orthorhombic Cs2 Ga1 K1 P2 in Ibam, orthorhombic | r²SCAN+rVV10 | computed min. direct gap: 1.46 eV
monoclinic Cs2 O3 S2 in P21/c, monoclinic | r²SCAN | computed min. direct gap: 4.52 eV
monoclinic Fe1 O7 P2 in P21, monoclinic | HSE | computed min. direct gap: 0.82 eV
monoclinic C10H10F2N6O6 in P21/c, monoclinic | HSE | computed min. direct gap: 4.33 eV | bandgap calculated with spin–orbit coupling (SOC): 4.32 eV
triclinic C6H8F5NS in P-1, triclinic | HSE | computed min. direct gap: 5.06 eV | bandgap calculated with spin–orbit coupling (SOC): 5.02 eV
monoclinic C4H7LiO2 in P21/c, monoclinic | HSE | computed min. direct gap: 7.00 eV | bandgap calculated with spin–orbit coupling (SOC): 7.00 eV
rhombohedral Cl6 Ga1 K2 Np1 in R3, rhombohedral | HSE | computed min. direct gap: 3.70 eV
orthorhombic Ba1 Cu2 Se4 Si1 in I222, orthorhombic | r²SCAN+rVV10 | computed min. direct gap: 0.79 eV [observed: Ba1 Cu2 Se4 Si1 (P3221): band gap = 2.62 eV (powder)]
monoclinic Cl2 Hg1 In1 Tl1 in P21/m, monoclinic | HSE | computed min. direct gap: 1.78 eV | bandgap calculated with spin–orbit coupling (SOC): 1.34 eV | computed smallest direct gap including spin–orbit coupling (SOC): 1.71 eV
Ca2CuO2Br in R-3m | HSE | computed min. direct gap: 4.25 eV | bandgap calculated with spin–orbit coupling (SOC): 4.16 eV
monoclinic Ca2 Cd1 Cl6 in C2/m, monoclinic | HSE | computed min. direct gap: 5.37 eV | bandgap calculated with spin–orbit coupling (SOC): 5.37 eV
Zn4SeS3 in P-43m | GW (G0W0@r²SCAN) | computed min. direct gap: 3.35 eV | quasiparticle renormalization factor Z at the VBM: 0.78 | Z factor at the conduction band edge: 0.81 | bandgap calculated with spin–orbit coupling (SOC): 3.30 eV | computed smallest direct gap including spin–orbit coupling (SOC): 3.30 eV
tetragonal Cs1 Rb3 Te2 in P-4m2, tetragonal | HSE | computed min. direct gap: 2.67 eV | bandgap calculated with spin–orbit coupling (SOC): 2.43 eV | computed smallest direct gap including spin–orbit coupling (SOC): 2.47 eV
monoclinic As2 Cr1 O8 Ra1 in C2/m, monoclinic | HSE | computed min. direct gap: 2.44 eV | bandgap calculated with spin–orbit coupling (SOC): 2.41 eV
monoclinic Ca1 Mo3 O13 P3 in P21/m, monoclinic | HSE | computed min. direct gap: 2.16 eV
tetragonal Br4 Fr5 H1 in I4/mmm, tetragonal | HSE | computed min. direct gap: 3.66 eV | bandgap calculated with spin–orbit coupling (SOC): 3.33 eV | computed smallest direct gap including spin–orbit coupling (SOC): 3.64 eV